DFT results

| Formula | Space group | Case | experiment | Theory | Cell volume per atom [Å3/atom] |
|---|---|---|---|---|---|
| Ru2LaSiAs | I4mm, no. 107 | - | - | BLYP | 19.7 |
| Al7P2As2Sb3 | R3m, no. 160 | - | - | PBE0 | 24.8 |
| BiYK2S4 | P2/m, no. 10 | [100] axis strained uniaxially by +2.25% | - | r2SCAN | 26.9 |
| Ge2SiC | P-4m2, no. 115 | - | - | PBEsol | 16.3 |
| ε1-Cu3Ge | Pmmn | -1.5% biaxial strain in the (001) plane | - | PBEsol | 12.1 |
| ordered Mg0.75Zn0.25O | Pmm2, no. 25 | at 4 GPa | - | PET-OMat-S (machine-learned potential) | 11.2 |
| AgMgSe2O6 | C2/m, no. 12 | [100] axis strained uniaxially by +1.2% | - | r2SCAN-L | 14.8 |
| ordered In0.75Al0.25N | R3m, no. 160 | - | - | SOGGA | 14.1 |
| Ag3As11 | Cm, no. 8 | -2% biaxial strain parallel to (001) | - | PBEsol | 23.6 |
| Zn3BeTe4 | I-42m, no. 121 | - | - | SG4 | 26.2 |
| ZrSn2S3Se3 | R3 | - | - | rVV10 | 25.6 |
| ordered Sn1.5Si1.5Pb | Amm2, no. 38 | - | - | r2SCAN+rVV10+SOC | 29.8 |
| GeSi5 | I-4m2, no. 119 | - | - | GFN1-xTB (tight binding) | 22.3 |
| NiRh2Mo3 | P-6m2, no. 187 | - | - | OFR2 | 13.9 |
| WNb6Pd | I4/mmm | - | - | LDA | 16.6 |
| In2Ir2Sr | I4/mmm, no. 139 | - | - | AM05 | 22.1 |
| calcite LuBO3 | R-3c | - | volume = 11.31 Å³/atom (diffraction) | MS1 | 11.4 |
| AlGaBP3 | P3m1, no. 156 | +1.5% biaxial strain parallel to (0001) | - | AM05 | 17.7 |
| In2AlGaAs2Sb2 | Pm | +3% biaxial strain in the (001) plane | - | optB88-vdW | 31.3 |
| Ni2Pt7 | P-31m, no. 162 | +1.6% biaxial strain parallel to (11-20) | - | MEAM (force field) | 14.4 |
| ordered InP0.4Sb0.6 | I-4m2, no. 119 | - | - | r2SCAN+D3(BJ)-ATM | 30.8 |
| Ru3Nb2La | P4/mmm, no. 123 | - | - | MACE-MPA-0 (machine-learned potential) | 18.2 |
| La2InGaO6 | R-3 | - | - | LDA | 12.4 |
| ScYNa2SeS3 | Pm, no. 6 | - | - | PBEsol | 21.6 |